Simulation summary

Task: estimate the PBE result for infinite-layer CaFeO₂ (P4/mmm).
Answer: average DOS within approximately ±0.2 eV of the Fermi level 0.457 states/eV per atom, mean carrier speed at the Fermi energy 3.758 10⁵ m/s, spin polarization around the Fermi energy -56.57 % and largest on-site spin moment 2.514 μ_B

Task: estimate the PBE result for Co (Fm-3m).
Answer: average DOS within approximately ±0.2 eV of the Fermi level 1.166 states/eV per atom, mean carrier speed at the Fermi energy 3.766 10⁵ m/s, spin polarization around the Fermi energy -73.69 %, shear modulus (VRH average) 104.6 GPa, VRH-averaged elastic modulus E 269.9 GPa and C11 298.0 GPa
Experimentally, it has a Young's modulus of 199.7 GPa (β (fcc), 298 K) and a C11 of 225 GPa (298 K). Experimentally, Co (P63/mmc) has a shear modulus of 76.532 GPa.

Task: estimate the PBEsol result for 1T-palladium ditelluride (ε_[1-100] = -1%, uniaxial).
Answer: average DOS within approximately ±0.2 eV of the Fermi level 0.491 states/eV per atom, strain energy 0.508 meV/atom and σ (uniaxial, tension positive) -0.746 GPa

Q: What does r2SCAN give for Si5Ge4Sn (R3m) (at 1 GPa)?
A: The average DOS within approximately ±0.2 eV of the Fermi level is 0.071 states/eV per atom.